Within TASK, an atomically thin sheet of PbAt2 (two monolayers stacked with a 180° twist, astatine above lead) is found to have an electron affinity of 2.95 eV.
ScCoC2 in Amm2, No. 38 was studied in PBEsol, where its bulk modulus equals 197 GPa.
Within PBEsol+DMFT, LaRuIrAsSi in P4mm, No. 99 (superlattice, 1/1 stacking) is found to have a largest lasting moment of a d shell in the paramagnet of 0.041 μB, a largest instantaneous moment of a d shell of 1.444 μB and a mass enhancement of the quasiparticles of 1.045.
Within RS-DDH, Al2SSe2 in I41md is found to have a median energy of the optical transitions of 7.747 eV.
Within MS-PBEl, Ru2BC in P-6m2, No. 187 (superlattice, 3/3 stacking) is found to have a density of states within about 0.4 eV of the Fermi level of 0.356 states/eV per atom.
Experimentally, MnB2 (P6/mmm) has an ordered moment of 2.6 μB (powder, for Mn, neutron diffraction). Within BEEF-vdW, MnB2 (manganese diboride) in P6/mmm, No. 191 (remark: not the ground state) is found to have a density of states within about 0.4 eV of the Fermi level of 0.373 states/eV per atom, a spin polarisation near the Fermi level of -0.40 %, a largest spin moment on one atom of 1.853 μB, a magnetocrystalline anisotropy (positive for an easy axis) of -0.102 meV/atom, a magnetocrystalline anisotropy per volume (positive for an easy axis) of -2.159 MJ/m³ and an orbital moment of the most magnetic element of 0.003 μB.
Ca2AuO3 in C2/m, No. 12 was studied in r2SCAN, where its formation energy equals -2.17 eV per atom.
Within LDA, an atomically thin sheet of NbSeTe (2L, θ = 180°, Se-over-hollow registry) is found to have a density of states within about 0.2 eV of the Fermi level of 1.007 states/eV per atom.
Within PET-MAD-S 1.6 (machine-learned potential), CdPbAsP in I2_12_12_1, No. 24 (superlattice, 1/1 stacking) is found to have a volume of 28.4 Å³ per atom.
Within r2SCAN+D3(BJ), Ba2H2O2BrCl in P3m1, No. 156 (superlattice, 2/2 stacking) is found to have an electron effective mass of 0.41 electron masses.
Within r2SCAN, PtAg5 in P4/mmm, No. 123 is found to have a volume of 16.9 Å³ per atom.
Within AM05, CdSbP in R3m is found to have a volume of 22.8 Å³ per atom.
ScNbC2 in P6_3/mmc, No. 194 was studied in PET-OMat-S (machine-learned potential), where its bulk modulus equals 201 GPa.
Rb2Pt3Se2S2 in Fmm2, No. 42 (superlattice, 1/1 stacking) was studied in r2SCAN, where its formation energy equals -0.83 eV per atom.
RhPtAg in P2/m, No. 10 (superlattice, 1/1 stacking) was studied in r2SCAN, where its volume equals 15.3 Å³ per atom.
CuHg2BSe2S2 in P-4, No. 81 (superlattice, 2/2 stacking) was studied in PBEsol, where its median energy of the optical transitions equals 2.506 eV.
Within MS1, Y6Ru4ZnCd in P4/mmm, No. 123 (superlattice, 2/2 stacking) (remark: doubtful: it includes the strain energy of another functional's geometry) is found to have a formation energy of -0.36 eV per atom.
W2IrPt in Pmm2, No. 25 (superlattice, 1/1 stacking) was studied in SevenNet-0 (machine-learned potential), where its bulk modulus equals 342 GPa.
CdHgS2 in R-3m was studied in PBEsol, where its density of states within about 0.4 eV of the Fermi level equals 0.342 states/eV per atom.
Within PET-OMat-S (machine-learned potential), BaCoRhAs2 in I-4m2, No. 119 is found to have a formation energy of -0.69 eV per atom.
ScPtPdZn in I-4m2 was studied in PBEsol, where its density of states within about 0.4 eV of the Fermi level equals 0.373 states/eV per atom.
La4MgAgPb2 in P4/mmm (1 + 1 superlattice) was studied in PBEsol, where its elastic Debye temperature equals 159.4 K.
AgIn3SbAsSe2 in Pm, No. 6 (superlattice, 2/2 stacking) was studied in PET-OMAD-S (machine-learned potential), where its bulk modulus equals 48 GPa.
Within HSE06, BaAu3Ga in I4mm (remark: doubtful: it includes the strain energy of another functional's geometry) is found to have a formation energy of -0.54 eV per atom.